DFT results

trigonal ordered In₀.₅Al₀.₅MoO₄ (P3̄m1), (0001) biaxial strain, ε_∥ = +1%, ε_⊥ = 0
functional: PBEsol
remark: without LO-TO splitting
highest optical phonon frequency at Γ: 975 1/cm

tetragonal ordered Ga₀.₄Al₀.₆P (I4̄m2), at the lattice parameters of Ga₂Al₃As₅
functional: PET-MAD-S 1.6 (machine-learned potential)
remark: without LO-TO splitting
highest optical phonon frequency at Γ: 438 1/cm

TiRhAl2 (P-6m2), on the lattice of TiAgAl2
functional: PBEsol
remark: without LO-TO splitting
highest optical phonon frequency at Γ: 284 1/cm

rhombohedral Bi₃AlSe₆ (R3m)
functional: r2SCAN+D3(BJ)
remark: without LO-TO splitting
highest optical phonon frequency at Γ: 304 1/cm

cubic TiNb₂Ru (F4̄3m), under 9 GPa pressure
functional: HSE06
remark: without LO-TO splitting
highest optical phonon frequency at Γ: 281 1/cm

Al3GaSb2Bi2 (Fmm2), -2% uniaxial strain along [010]
functional: PBEsol
remark: without LO-TO splitting
highest optical phonon frequency at Γ: 318 1/cm

tetragonal ordered MgSn₀.₅Si₀.₅As₂ (I4̄)
functional: PET-OMAD-S (machine-learned potential)
remark: without LO-TO splitting
highest optical phonon frequency at Γ: 375 1/cm

orthorhombic ScTaN₂O (Fmm2)
functional: PBEsol
remark: without LO-TO splitting
highest optical phonon frequency at Γ: 949 1/cm

monoclinic ordered SnS₀.₂Se₀.₂Te₀.₆ (Cm), at the lattice parameters of Ge₅SSeTe₃
functional: r²SCAN
remark: without LO-TO splitting
highest optical phonon frequency at Γ: 216 1/cm

B2 CoFe, (110) biaxial strain, ε_∥ = +2.4%, ε_⊥ = 0
functional: MACE-MPA-0 (machine-learned potential)
remark: without LO-TO splitting
highest optical phonon frequency at Γ: 218 1/cm

rhombohedral tin carbide (R3m)
functional: r²SCAN
remark: without LO-TO splitting
highest optical phonon frequency at Γ: 663 1/cm

tetragonal Rb₂HfBrI₅ (I4mm)
functional: PET-MAD-S 1.6 (machine-learned potential)
remark: without LO-TO splitting
highest optical phonon frequency at Γ: 195 1/cm

rhombohedral BaCa₂SeO₆ (R3̄), (0001) biaxial strain, ε_∥ = +2%, ε_⊥ = 0
functional: HSE06
remark: without LO-TO splitting
highest optical phonon frequency at Γ: 683 1/cm

orthorhombic ordered Mg₀.₅Hg₀.₅ThN₂ (Pmm2)
functional: MACE-MPA-0 (machine-learned potential)
remark: without LO-TO splitting
highest optical phonon frequency at Γ: 512 1/cm

cubic TaRh₇ (Fm3̄m)
functional: PBEsol
remark: without LO-TO splitting
highest optical phonon frequency at Γ: 257 1/cm

tetragonal Ti₂Ag (I4/mmm), uniaxially strained by +1% along [100]
functional: GAM
remark: without LO-TO splitting
highest optical phonon frequency at Γ: 305 1/cm

cubic CaLiScIn (F4̄3m)
functional: SOGGA
remark: without LO-TO splitting
highest optical phonon frequency at Γ: 288 1/cm

In2S3 (C2/m), +2% biaxial strain in the (001) plane
functional: PBEsol
remark: without LO-TO splitting
highest optical phonon frequency at Γ: 297 1/cm
observed: unstrained In2S3 (beta, I41/amd): highest zone-centre phonon 368 cm⁻¹ (300 K, Raman)

MgH4O2Br2 (C2/m)
functional: PBEsol
remark: without LO-TO splitting
highest optical phonon frequency at Γ: 3389 1/cm

rhombohedral In₂Ga₃Al₂P₇ (R3m)
functional: PET-MAD-S 1.6 (machine-learned potential)
remark: without LO-TO splitting
highest optical phonon frequency at Γ: 459 1/cm

trigonal ordered In₀.₂₅Al₀.₇₅P (P3m1), [0001], [11̄00] shear strain component = +2.25%
functional: r²SCAN
remark: without LO-TO splitting
highest optical phonon frequency at Γ: 461 1/cm

orthorhombic ZnSbP (I2₁2₁2₁)
functional: MACE-MPA-0 (machine-learned potential)
remark: without LO-TO splitting
highest optical phonon frequency at Γ: 274 1/cm

tetragonal Co₄Ga₃Ge (P4/mmm), uniaxially strained by -0.5% along [110]
functional: PET-OMat-S (machine-learned potential)
remark: without LO-TO splitting
highest optical phonon frequency at Γ: 233 1/cm

orthorhombic HfNbTi₂C₄ (Cmmm)
functional: PBEsol
remark: without LO-TO splitting
highest optical phonon frequency at Γ: 777 1/cm

SrCu4P2 (R-3m)
functional: MACE-MPA-0 (machine-learned potential)
remark: without LO-TO splitting
highest optical phonon frequency at Γ: 260 1/cm

CsHS (I4/m)
functional: r2SCAN+D3(BJ)
remark: without LO-TO splitting
highest optical phonon frequency at Γ: 2530 1/cm

trigonal In₄Ga₂Sb₅As (P3m1)
functional: PBEsol
remark: without LO-TO splitting
highest optical phonon frequency at Γ: 234 1/cm

Ag2GaScS4 (I-4)
functional: PET-OMAD-S (machine-learned potential)
remark: without LO-TO splitting
highest optical phonon frequency at Γ: 358 1/cm

tetragonal PbGe₃ (P4̄m2)
functional: PET-OMat-S (machine-learned potential)
remark: without LO-TO splitting
highest optical phonon frequency at Γ: 231 1/cm

α-silver gallium oxide, uniaxially strained by -3% along [0001]
functional: r²SCAN
remark: without LO-TO splitting
highest optical phonon frequency at Γ: 711 1/cm
observed: unstrained AgGaO2 (3-layer polytype, R-3m): highest zone-centre phonon 674 cm⁻¹ (powder, Raman)

tetragonal AgZn₂InO₄ (I4̄2m), [110] axis strained by -3%, remaining dimensions unchanged
functional: r²SCAN
remark: without LO-TO splitting
highest optical phonon frequency at Γ: 595 1/cm

monoclinic ordered Si₀.₅Sn₀.₅ (Cm), under 3 GPa pressure
functional: PBEsol
remark: without LO-TO splitting
highest optical phonon frequency at Γ: 476 1/cm